First-principles data

compound; symmetry; case; observed; theory; remark; result
Al₄GaFe₇; #164; -; -; HLE17; -; "density of states N(E) averaged over approximately EF ± 0.4 eV 0.586 states/eV per atom; degree of spin polarisation around EF -50.87 %; largest single-site spin moment (m_max) 2.611 μB"
AlFe₂Hf; #225; ε = +2% along [110], all other strain components zero; -; r2SCAN meta-GGA; -; calculated E_gap 0.00 eV
monoclinic Pt₃Si; -; -; -; HSEsol; -; calculated E_gap 0.00 eV
reidite (zirconium silicate); #88; -; -; r2SCAN0; -; calculated smallest direct gap 7.303 eV
In₂Na₂S₃Te; #5; -; -; PET-OMat-S (machine-learned potential); -; ΔEf -0.81 eV/atom
LaTiZr6; P-6m2; -; -; DFT (PBEsol); -; density of states N(E) averaged over approximately EF ± 0.2 eV 1.055 states/eV per atom
mercury tungstate; #88; -; -; DFT (PBEsol); doubtful: the cell is unstable against strain in DFT; "second-order elastic constant C11 118.3 GPa; second-order elastic constant C12 89.24 GPa; second-order elastic constant C13 80.07 GPa; second-order elastic constant C33 125.0 GPa; second-order elastic constant C44 -3.39 GPa"
Al₄N₂PAs; #25; -; -; rev-vdW-DF2; -; "589 nm reflectivity 26.36 %; n(589 nm) 2.825; optical extinction coefficient at a wavelength of 589 nm 0.846; n(193 nm) 1.740; optical extinction coefficient at a wavelength of 193 nm 1.837"
PtV2S6; C2/m; +1% uniaxial strain along [010]; -; r2SCAN+D3(BJ); -; average volume per atom 17.5 Å³/atom
YCaSe₂; #166; -; -; DFT (PBEsol); -; Debye temperature ΘD from the average sound velocity 331.2 K
Co₃Mo; #123; -; Co3Mo (P63/mmc): formation enthalpy -21.2 kJ/mol (298 K, solid-electrolyte emf data); vdW-DF2; -; ΔEf 0.06 eV/atom
CaMg6Lu; P-6m2; -; -; HISS; -; calculated E_gap 0.00 eV
Ag₆CaSi₂; #123; -; -; SCAN+rVV10; -; average volume per atom 17.9 Å³/atom
Zr₂Sn₂S₇Se; #156; -; -; r2SCAN+D3(BJ); -; "strong-absorption edge at α = 10 × 10⁴ cm⁻¹ 1.939 eV; 589 nm reflectivity 34.66 %; n(589 nm) 3.646; optical extinction coefficient at a wavelength of 589 nm 0.858; n(193 nm) 2.242; optical extinction coefficient at a wavelength of 193 nm 2.152"
AlAg₃CuTi; #38; -; -; r2SCAN meta-GGA; -; ΔEf -0.03 eV/atom
Mg6RhPt5; Cmmm; -1.5% uniaxial strain along [010]; -; LDA (VWN); -; calculated E_gap 0.00 eV
Ni₅Co₇; #25; +1% strain applied along the [001] axis; -; HISS; -; calculated E_gap 0.00 eV
CuBa₂O₃; #71; (001)-plane biaxial strain: +1.2%; -; DFT-LDA; -; "density of states N(E) averaged over approximately EF ± 0.2 eV 0.111 states/eV per atom; E_strain 2.147 meV per atom; average of the two in-plane principal stresses (tension taken as positive) 2.013 GPa"
Mg₃SeTe₂; #119; -; -; DFT (PBEsol); without LO-TO splitting; maximum zone-center phonon frequency (no LO-TO splitting) 294 cm-1
VNiO₄; #13; -; -; mBEEF; -; "density of states N(E) averaged over approximately EF ± 0.4 eV 0.272 states/eV per atom; degree of spin polarisation around EF 90.65 %; largest single-site spin moment (m_max) 0.939 μB"
BiZnHf; #139; -; -; r2SCAN meta-GGA; -; "theoretical density 11.22 g/cm³; average nearest-neighbor distance ⟨dNN⟩ 2.912 Å; lattice constant a 4.342 Å; lattice constant c 14.22 Å; mean bond length between the Hf site and its 12 nearest neighbours 3.035 Å"
HfO3; Cmcm; +1% biaxial strain in the (010) plane, other dimensions held; -; r2SCAN+D3(BJ); -; "strong-absorption edge at α = 10 × 10⁴ cm⁻¹ 6.352 eV; 589 nm reflectivity 11.25 %; n(589 nm) 2.009; optical extinction coefficient at a wavelength of 589 nm 0.000; n(193 nm) 2.687; optical extinction coefficient at a wavelength of 193 nm 0.192"
CrPtAl; P63/mmc; -; -; MACE-MPA-0 (machine-learned potential); not the ground state; average volume per atom 15.0 Å³/atom
SnGa₂Te; #122; +3% strain applied along the [100] axis; -; MS2; -; calculated E_gap 0.00 eV